DFT results

formula & space group & system & functional & remark & result & experiment \\
\hline
lithium hydrosulfide & Pmc2$_{1}$ & - & PBE+D3(BJ) & - & calculated widest gap near the Fermi level 3.547 eV; calculated gap between filled and empty levels 3.547 eV & - \\
ordered W$_{0.25}$Mo$_{0.75}$S$_{1.5}$Se$_{0.5}$ & Cm & - & DFT-PBE & - & calculated widest gap near the Fermi level 0.830 eV; calculated gap between filled and empty levels 0.830 eV & - \\
germanium carbide & P3m1 & - & rVV10 & - & calculated widest gap near the Fermi level 1.977 eV; calculated gap between filled and empty levels 1.977 eV & - \\
Pb2SnTiO6 & Pm & neutral O vacancy (next to 2 Sn), 30-atom cell & HSEsol & - & calculated widest gap near the Fermi level 1.975 eV; calculated gap between filled and empty levels 1.975 eV & - \\
BiBr3 & P-31m & Te substituting for Br, 8.33% Te & DFT (LDA) & - & calculated widest gap near the Fermi level 1.096 eV; calculated gap between filled and empty levels 0.324 eV & - \\
GeSiO4 & C2221 & - & DFT-PBE & - & calculated widest gap near the Fermi level 4.245 eV; calculated gap between filled and empty levels 4.245 eV & - \\
ordered Ge$_{0.5}$Si$_{0.5}$C & R3m & - & HSE06@PBE & - & calculated widest gap near the Fermi level 2.284 eV; calculated gap between filled and empty levels 2.284 eV & - \\
InGa2AlP4 & P-4m2 & - & DFT-PBEsol & - & calculated widest gap near the Fermi level 1.331 eV; calculated gap between filled and empty levels 1.331 eV & - \\
calcite-type InBO3 & R-3c & N substituting for O, 4.17% N & HSE06@PBE & - & calculated widest gap near the Fermi level 3.112 eV; calculated gap between filled and empty levels 3.112 eV; net spin moment of the cell 1 μB; largest spin moment on one atom 0.293 μB & undoped InBO3 (R-3c): band gap 5.4 eV (powder) \\
aluminum tantalate & Cmmm & - & HSE06@PBE & - & calculated widest gap near the Fermi level 3.767 eV; calculated gap between filled and empty levels 3.767 eV & - \\
ordered Ge$_{1.5}$Si$_{1.5}$N$_{4}$ & R3 & neutral N monovacancy (V$_{N}$) (next to 2 Ge and 1 Si), cell size N$_{atoms}$ = 28 & DFT-PBEsol & doubtful: the moment doesn't fit the electron count, so bands are partly filled on this k-mesh & calculated widest gap near the Fermi level 0.962 eV; calculated gap between filled and empty levels 0.000 eV & - \\
Mg$_{2}$Zn$_{4}$S$_{3}$Se$_{3}$ & P3m1 & Cu on the Zn site (Cu$_{Zn}$) (site 2 of 4), 1 of 12 replaced & DFT (LDA) & - & calculated widest gap near the Fermi level 1.285 eV; calculated gap between filled and empty levels 0.000 eV & - \\
MgMnS$_{2}$ & Pm & neutral S monovacancy (V$_{S}$) (next to 3 Mg and 2 Mn), cell size N$_{atoms}$ = 32 & DFT-PBE & - & calculated widest gap near the Fermi level 0.398 eV; calculated gap between filled and empty levels 0.398 eV & - \\
LiAuS & Fddd & neutral S monovacancy (V$_{S}$), cell size N$_{atoms}$ = 24 & HSE06@PBE & - & calculated widest gap near the Fermi level 2.179 eV; calculated gap between filled and empty levels 2.179 eV & - \\
NaBiTeSe & P3m1 & Pb on the Na site (Pb$_{Na}$) (5-fold site), 1 of 8 replaced & DFT-HSE06 & - & calculated widest gap near the Fermi level 1.116 eV; calculated gap between filled and empty levels 0.000 eV; net spin moment of the cell 1 μB; largest spin moment on one atom 0.114 μB & - \\
WSSe & P3m1 & P on the Se site (P$_{Se}$) (site 1 of 4), 1 of 12 replaced & PBE+D3(BJ) & - & calculated widest gap near the Fermi level 0.426 eV; calculated gap between filled and empty levels 0.000 eV & WSSe (P3m1): optical gap 1.9 eV (film, 1 layer, 0 K, photoluminescence) \\
Ba2ZrPbO6 & I4/m & - & DFT-PBEsol & - & calculated widest gap near the Fermi level 2.225 eV; calculated gap between filled and empty levels 2.225 eV & - \\
rhombohedral BiAlO$_{3}$ & R3c & - & DFT-PBEsol & - & calculated widest gap near the Fermi level 2.798 eV; calculated gap between filled and empty levels 2.798 eV & - \\
ordered Hf$_{0.5}$Zr$_{0.5}$GeO$_{4}$ & I$\bar{4}$ & N on the O site (N$_{O}$) (site 2 of 2), 1 of 16 replaced & HSE06@PBE & - & calculated widest gap near the Fermi level 2.705 eV; calculated gap between filled and empty levels 2.579 eV; net spin moment of the cell 1 μB; largest spin moment on one atom 0.274 μB & - \\
gamma-tungsten trioxide & - & neutral O monovacancy (V$_{O}$) (site 1 of 6), cell size N$_{atoms}$ = 32 & DFT-HSE06 & - & calculated widest gap near the Fermi level 1.693 eV; calculated gap between filled and empty levels 0.000 eV; net spin moment of the cell 0.000 μB; largest spin moment on one atom 0.000 μB & undoped WO3 (P21/c): band gap 2.7 eV (indirect) \\
wurtzite silicon carbide & - & biaxially strained by -0.75% in the (0001) plane & GFN1-xTB (tight binding) & - & calculated widest gap near the Fermi level 2.251 eV; calculated gap between filled and empty levels 2.251 eV & unstrained SiC (2H, P63mc): band gap 3.2 eV \\
FeAs2 & Pnnm & - & DFT-HSE06 & - & calculated widest gap near the Fermi level 1.259 eV; calculated gap between filled and empty levels 1.259 eV & band gap 0.2 eV (marcasite) \\
ScLuAl$_{2}$O$_{6}$ & P$\bar{3}$m1 & N on the O site (N$_{O}$) (site 1 of 3), 1 of 18 replaced & r²SCAN+rVV10 & - & calculated widest gap near the Fermi level 3.894 eV; calculated gap between filled and empty levels 0.000 eV & - \\
Ta2O5 & Cmmm & Mo substituting for Ta, 1 in 8 & PBE0@PBE & doubtful & calculated widest gap near the Fermi level 2.338 eV & Ta2O5 (phase not stated): band gap 4.0 eV (n-type) \\
2H-tungsten disulfide & P6$_{3}$/mmc & Mo on the W site (Mo$_{W}$), doped at 1 in 8, biaxially strained by +2.4% in the (0001) plane & DFT-HSE06 & - & calculated widest gap near the Fermi level 1.235 eV; calculated gap between filled and empty levels 1.235 eV & undoped WS2 (2H, P63/mmc): band gap 1.35 eV (bulk) \\
cadmium thioaluminate & I4$_{1}$/amd & Se on the S site (Se$_{S}$), 1 of 16 replaced & PBE0@PBE & - & calculated widest gap near the Fermi level 4.005 eV; calculated gap between filled and empty levels 4.005 eV & undoped CdAl2S4 (tetragonal, I-4): band gap 4.2 eV (approximate) \\
ordered Mg$_{0.5}$Zn$_{0.5}$O & P3m1 & - & mBJ & - & calculated widest gap near the Fermi level 3.290 eV; calculated gap between filled and empty levels 3.290 eV & Mg0.5Zn0.5O (alloy): band gap 4.5 eV (film) \\
ordered In$_{0.5}$Al$_{0.5}$N & Cm & - & PBE0@PBE & - & calculated widest gap near the Fermi level 2.917 eV; calculated gap between filled and empty levels 2.917 eV & In0.5Al0.5N (alloy, wurtzite, P63mc): optical gap 2.56 eV (film, sputtered on sapphire, degenerate n-type 10^20-10^21 cm-3, Burstein-Moss shifted) \\
ordered ZnS$_{0.8}$Se$_{0.2}$ & Cm & Ga on the Zn site (Ga$_{Zn}$) (site 5 of 5), 1 of 15 replaced & DFT-PBE & doubtful: the moment doesn't fit the electron count, so bands are partly filled on this k-mesh & calculated widest gap near the Fermi level 1.035 eV; calculated gap between filled and empty levels 0.000 eV & - \\
Ga2AlAs3 & Imm2 & Zn substituting for Ga, 1 in 10 & DFT-PBE & - & calculated widest gap near the Fermi level 1.054 eV; calculated gap between filled and empty levels 0.000 eV & - \\
Ge3N4 & I-43d & Se substituting for N, 1 in 16 & DFT-r2SCAN & - & calculated widest gap near the Fermi level 1.176 eV; calculated gap between filled and empty levels 0.000 eV & - \\
GeSi$_{5}$ & Imm2 & - & PBE0@PBE & doubtful: the step to a band edge, which was taken from another method's bands, may not hold here & calculated widest gap near the Fermi level 1.769 eV; calculated gap between filled and empty levels 1.769 eV & - \\